DFT results

TlMgSbBr6 (space group P-31m) was studied in MS2 (remark: doubtful), where its harmonic average of the effective mass of holes over crystal directions equals 1.565 m_e. CrPt12Zn3 (space group P4/mmm) (-1.5% biaxial strain in the (001) plane, other dimensions held) was studied in LDA (VWN), where its average DOS within approximately ±0.4 eV of the Fermi level equals 0.812 states/eV per atom, its DOS spin polarization near E_F equals 17.28 % and its maximum atom-resolved spin moment equals 2.064 μ_B. Within PET-OMAD-S (machine-learned potential), Ru3Pt2Ag (space group Cm) (-1% biaxial strain in the (001) plane) is found to have a strain energy per atom of 4.358 meV/atom and an average in-plane normal stress (+ tensile, − compressive) of -5.000 GPa. Within rSCAN, InN (space group F-43m) (at 5 GPa) is found to have a V/N of 15.0 Å^3/atom. As measured, InN (P63mc) at ambient pressure has a volume of 15.39 Å³/atom (diffraction). Within OFR2, Ta2Al3 (space group Cmcm) (at 5 GPa) is found to have an average DOS within approximately ±0.2 eV of the Fermi level of 0.566 states/eV per atom. Within DFT (r2SCAN), CsScCdF6 (space group P312) is found to have a formation enthalpy of -3.39 eV/atom. Within SevenNet-l3i5+D3(BJ) (machine-learned potential), ordered Al0.5Ga0.5S (space group Cm) is found to have a lowest Γ-point phonon frequency excluding acoustic modes (imaginary reported as negative) of 68.33 cm^-1. Within OFR2, MoCoGe (space group Pnma) (remark: doubtful: it includes the strain energy of another functional's geometry) is found to have a formation enthalpy of -0.14 eV/atom.